Within r2SCAN+rVV10, CuO3V (Pnma, orthorhombic) is found to have an average volume per atom of 10.3 Å^3/atom.
Experimentally, CLi2O3 (C2/c) has an optical gap of 7.5 eV (roughly, between 7.1 and 7.6 eV by the onset's assumed shape, at 295 K, by reflection electron energy loss spectroscopy). Within r2SCAN0, CLi2O3 (Cmc2_1, orthorhombic) is found to have a calculated band gap of 8.87 eV.
Within DFT-PBE, C2NaO6Pr (Pmc2_1, orthorhombic) is found to have a crystallographic density Dx of 3.88 g/cm3.
Cd3S4Zn (P-43m, cubic) was studied in an optimally tuned hybrid (PBE-based), where its SR exact-exchange weight from optimal tuning equals 29.8 % and its quadratic spread of the Wannier function used to tune the functional equals 2.79 Å².